Crystal, Symmetry, System, Theory, Remark, ω_max(Γ) [cm^-1], experiment
Ca3SiF2, Cmcm, -, DFT (PBEsol), without LO-TO splitting, 444, -
FeRhCoSi, F-43m, -, HSE06 hybrid DFT, without LO-TO splitting, 288, -
TiNi2, Cmcm, -1% [010] uniaxial strain, HSE06 hybrid DFT, doubtful; without LO-TO splitting, 303, -
Sc2In2YN5, R-3m, -, r2SCAN meta-GGA, without LO-TO splitting, 629, -
KLa2NbO6, C2/m, +1% biaxial strain in the (001) plane, DFT (PBEsol), without LO-TO splitting, 782, -
ordered Mg0.75Cd0.25O, Imm2, -, r2SCAN meta-GGA, without LO-TO splitting, 611, -
ZnO (zinc oxide), F-43m, -1.6% [110] uniaxial strain, HSE06 hybrid DFT, without LO-TO splitting, 398, "unstrained ZnO (P63mc): highest zone-centre phonon = 551.7 cm⁻¹ (single crystal, 10 K, inelastic neutron scattering)"
Ca2AgPt3, R-3m, -, r2SCAN meta-GGA, without LO-TO splitting, 234, -
BaCaOS, P63mc, -, DFT (PBEsol), without LO-TO splitting, 540, -
Ru2Al7, P-31m, -, DFT (PBEsol), without LO-TO splitting, 362, -
PdCu2, C2/m, -, DFT (PBEsol), without LO-TO splitting, 251, -
VNb2W3, P4/mmm, -, HISS, without LO-TO splitting, 323, -
cubic CaSiO3 perovskite, Pm-3m, -, r2SCAN+D3(BJ), without LO-TO splitting, 754, -
Be2PN3, Cmc21, under 10 GPa pressure, r2SCAN+D4, without LO-TO splitting, 1074, -
CsBi2F7, Cmmm, under 5 GPa pressure, r2SCAN meta-GGA, without LO-TO splitting, 500, -
CdI2-type palladium ditelluride, -, -, DFT (PBEsol), without LO-TO splitting, 185, -